Computed values

Task: estimate the DFT-PBEsol result for SnSiSe4 (space group C2).
Answer: hole conductivity effective mass (directional harmonic mean) 0.944 m₀

Q: What does DFT-PBE give for LaAlSe3 (space group I-4m2, no. 119) (remark: doubtful: the gap is so narrow that the bands may be inverted)?
A: The hole conductivity effective mass (directional harmonic mean) is 2.728 m₀.

Task: estimate the DFT-PBE result for ordered Mg0.125Zn0.875O (space group Pm, no. 6) (uniaxially strained by +1.6% along [010], zero transverse strain).
Answer: hole conductivity effective mass (directional harmonic mean) 0.538 m₀, E_strain 1.842 meV per atom and uniaxial stress (tension positive) 2.968 GPa

Q: What does DFT-PBEsol give for a sheet of Ge4SeS7 (on the lattice of Sn4SeS7)?
A: The hole conductivity effective mass (directional harmonic mean) is 1.816 m₀.

Task: estimate the DFT-r2SCAN result for Al2BN3 (space group P63mc, no. 186).
Answer: hole conductivity effective mass (directional harmonic mean) 0.829 m₀

Task: estimate the PBE+D3(BJ) result for As2CO5 (space group Imm2).
Answer: hole conductivity effective mass (directional harmonic mean) 1.710 m₀

Q: What does DFT-PBEsol give for HfMoO5 (space group Pm, no. 6) (-0.75% (001) biaxial strain)?
A: The hole conductivity effective mass (directional harmonic mean) is 1.920 m₀, the E_strain is 1.483 meV per atom and the average of the two in-plane principal stresses (tension taken as positive) is -2.034 GPa.

Task: estimate the DFT-r2SCAN result for GeBi4Te7 (space group P-3m1, no. 164).
Answer: hole conductivity effective mass (directional harmonic mean) 0.084 m₀

Task: estimate the DFT-PBEsol result for anatase (titanium dioxide) (-3% (100) biaxial strain).
Answer: hole conductivity effective mass (directional harmonic mean) 1.385 m₀, E_strain 21.91 meV per atom and average of the two in-plane principal stresses (tension taken as positive) -11.07 GPa
Experimentally, unstrained TiO2 (anatase, I41/amd) has a hole mass of 0.8 m_e.

Task: estimate the DFT (LDA) result for ordered MgS0.25Se0.25Te0.5 (space group I4/mmm, no. 139).
Answer: hole conductivity effective mass (directional harmonic mean) 0.514 m₀

Task: estimate the DFT-r2SCAN result for GaInBN3 (space group P3m1, no. 156).
Answer: hole conductivity effective mass (directional harmonic mean) 0.471 m₀

Q: What does DFT-r2SCAN give for Cs4CdAsP (space group R3m, no. 160)?
A: The hole conductivity effective mass (directional harmonic mean) is 1.354 m₀.

Task: estimate the DFT-PBEsol result for PbCdS2 (space group R-3m, no. 166) (keeping the PbCdSe2 lattice).
Answer: hole conductivity effective mass (directional harmonic mean) 0.560 m₀

Task: estimate the DFT-PBE result for TiSiC2 (space group Cm, no. 8) (P = 1.5 GPa).
Answer: hole conductivity effective mass (directional harmonic mean) 0.853 m₀

Q: What does DFT-PBEsol give for La2ScAlO6 (space group I4/m, no. 87) (+3% (001) biaxial strain) (remark: doubtful)?
A: The hole conductivity effective mass (directional harmonic mean) is 2.893 m₀.

Task: estimate the AM05 result for ordered Hf0.25Zr0.75S2 (space group P-43m, no. 215) (remark: doubtful).
Answer: hole conductivity effective mass (directional harmonic mean) 0.693 m₀

Q: What does DFT-PBEsol give for ordered Hf0.5Zr0.5O2 (space group Pc, no. 7) (biaxially strained by -2.4% in the (001) plane, cell otherwise fixed) (remark: doubtful)?
A: The hole conductivity effective mass (directional harmonic mean) is 1.509 m₀.

Task: estimate the mBJ result for Zn3SSeTe (space group P3m1, no. 156).
Answer: hole conductivity effective mass (directional harmonic mean) 0.369 m₀

Q: What does revPBE give for AlB2N3 (space group Amm2) (remark: doubtful)?
A: The hole conductivity effective mass (directional harmonic mean) is 1.095 m₀.

Task: estimate the rev-vdW-DF2 result for Pb2ScNbO6 (lead scandium niobate) (space group Pmm2, no. 25) (remark: doubtful).
Answer: hole conductivity effective mass (directional harmonic mean) 0.576 m₀

Task: estimate the DFT-r2SCAN result for SnGeSiS6 (space group Cc, no. 9) (biaxially strained by -3% in the (001) plane, cell otherwise fixed) (remark: doubtful).
Answer: hole conductivity effective mass (directional harmonic mean) 1.062 m₀

Q: What does DFT-r2SCAN give for a free-standing 2D crystal of WSe2 (tungsten diselenide)?
A: The hole conductivity effective mass (directional harmonic mean) is 0.418 m₀.

Q: What does DFT-PBEsol give for cubic perovskite cesium lead bromide (-3% uniaxial strain parallel to [110])?
A: The hole conductivity effective mass (directional harmonic mean) is 0.131 m₀, the E_strain is 1.693 meV per atom and the uniaxial stress (tension positive) is -0.436 GPa.
Experiment gives unstrained CsPbBr3 (Pnma) a hole mass of 0.24 m_e (single crystal, angle-resolved photoelectron spectroscopy).

Task: estimate the DFT-PBEsol result for InBN2 (space group P3m1, no. 156).
Answer: hole conductivity effective mass (directional harmonic mean) 0.379 m₀